r²SCAN predicts that Al2SnO5 (P2/m) (temperature: 300, grain: 20) has a phonon thermal conductivity along the c axis at 300 K from r2SCAN Boltzmann transport calculations of 16.47 W/(m K).
r2SCAN+rVV10 gives Ga2 Ge1 P4 Zn1 (I-42m) (temperature: 300) a phonon thermal conductivity along the c axis at 300 K from r2SCAN Boltzmann transport calculations of 59.73 W/(m K).
When BAs (F-43m) is measured, the thermal conductivity is 1180 W/(m K) (zincblende, single crystal, 298 K, isotopically pure 11B, highest of many spots, time-domain thermoreflectance). r2SCAN+rVV10 gives cubic BAs (F-43m) (temperature: 300) a phonon thermal conductivity along the c axis at 300 K from r2SCAN Boltzmann transport calculations of 1426.45 W/(m K).
r²SCAN predicts that 3R-AgScO2 (temperature: 300) has a phonon thermal conductivity along the c axis at 300 K from r2SCAN Boltzmann transport calculations of 28.97 W/(m K) and a κL(isotopically pure)/κL(natural) − 1 (r2SCAN, 300 K) of 0.6 %.
r²SCAN predicts that Ag2 Hg1 Si1 Te4 (Pc) (temperature: 300) has a phonon thermal conductivity along the c axis at 300 K from r2SCAN Boltzmann transport calculations of 0.47 W/(m K).
r2SCAN+rVV10 predicts that ZnBe2Te3 (I-4m2) (temperature: 300) has a phonon thermal conductivity along the c axis at 300 K from r2SCAN Boltzmann transport calculations of 15.20 W/(m K).
r²SCAN gives Be2 N8 Si5 (Pmn21) (temperature: 300) a phonon thermal conductivity along the c axis at 300 K from r2SCAN Boltzmann transport calculations of 154.00 W/(m K).
When Hf1 O2 (phase not stated) is measured, the thermal conductivity is 1.7 W/(m K) (298 K, typical insulator ceramic, specific gravity 9.0). r²SCAN predicts that Hf1 O2 (Pbcn) (temperature: 300) has a phonon thermal conductivity along the c axis at 300 K from r2SCAN Boltzmann transport calculations of 15.16 W/(m K) and a lattice heat conductivity over linear thermal expansivity (λ_lat/α) at 300 K with the r2SCAN functional of 5.26 MW/m.
r2SCAN+rVV10 predicts that As1 Cs1 Se4 Sr1 (P212121) (temperature: 300) has a phonon thermal conductivity along the c axis at 300 K from r2SCAN Boltzmann transport calculations of 0.37 W/(m K).
r²SCAN predicts that K3TlZn2Si2Te8 (P222) (temperature: 300) has a phonon thermal conductivity along the c axis at 300 K from r2SCAN Boltzmann transport calculations of 0.78 W/(m K).
r2SCAN+rVV10 gives IrSbAs (P21/c) (temperature: 300) a phonon thermal conductivity along the c axis at 300 K from r2SCAN Boltzmann transport calculations of 26.48 W/(m K).
In the lab, Lu2 O3 (Ia-3) shows a thermal conductivity of 12.5 W/(m K) (295 K). r²SCAN gives Lu2 O3 (R-3c) (temperature: 300) a phonon thermal conductivity along the c axis at 300 K from r2SCAN Boltzmann transport calculations of 15.29 W/(m K).
r²SCAN gives Mg3 N2 (P63/mmc) (temperature: 300) a phonon thermal conductivity along the c axis at 300 K from r2SCAN Boltzmann transport calculations of 15.01 W/(m K).
r2SCAN+rVV10 gives B1 H1 S1 (P63mc) (temperature: 300, grain: 20) a phonon thermal conductivity along the c axis at 300 K from r2SCAN Boltzmann transport calculations of 2.23 W/(m K).
r²SCAN predicts that Bi1 La3 O4 Te1 Th1 (P4mm) (temperature: 300) has a phonon thermal conductivity along the c axis at 300 K from r2SCAN Boltzmann transport calculations of 2.44 W/(m K).
r²SCAN predicts that C2 Cs1 K1 Pd1 (P3m1) (temperature: 300) has a phonon thermal conductivity along the c axis at 300 K from r2SCAN Boltzmann transport calculations of 8.17 W/(m K).
r²SCAN predicts that In17 Mg4 N30 Sn4 Y5 (P3) (temperature: 300, grain: 50) has a phonon thermal conductivity along the c axis at 300 K from r2SCAN Boltzmann transport calculations of 11.28 W/(m K) and a fraction of bulk lattice thermal conductivity retained at a grain size of 50 nm at 300 K (r2SCAN) of 31 %.
r²SCAN gives As3 Bi1 O6 (P213) (temperature: 300) a phonon thermal conductivity along the c axis at 300 K from r2SCAN Boltzmann transport calculations of 0.38 W/(m K).
When ZnS (F-43m) is measured, the thermal conductivity is 0.27 W/(cm K) (cubic, 300 K). r2SCAN+rVV10 gives zinc-blende ZnS (F-43m) (temperature: 300) a phonon thermal conductivity along the c axis at 300 K from r2SCAN Boltzmann transport calculations of 38.64 W/(m K).
r²SCAN predicts that B1 Mn1 Si1 (I4mm) (temperature: 300, grain: 20) has a phonon thermal conductivity along the c axis at 300 K from r2SCAN Boltzmann transport calculations of 24.54 W/(m K).
r²SCAN gives B1 Be2 Li1 O4 (Pmn21) (temperature: 300) a phonon thermal conductivity along the c axis at 300 K from r2SCAN Boltzmann transport calculations of 76.26 W/(m K).
r2SCAN+rVV10 predicts that KAl3SnP4 (R3m) (temperature: 300) has a phonon thermal conductivity along the c axis at 300 K from r2SCAN Boltzmann transport calculations of 2.10 W/(m K).
r2SCAN+rVV10 predicts that Mg2SeS (R-3m) (temperature: 300) has a phonon thermal conductivity along the c axis at 300 K from r2SCAN Boltzmann transport calculations of 5.93 W/(m K) and an isotope effect P = κ_pure/κ_nat − 1 on the lattice thermal conductivity at 300 K in vdW-corrected r2SCAN of 3.4 %.
r²SCAN gives Sn1 Te3 Zr1 (Fddd) (temperature: 300) a phonon thermal conductivity along the c axis at 300 K from r2SCAN Boltzmann transport calculations of 0.93 W/(m K).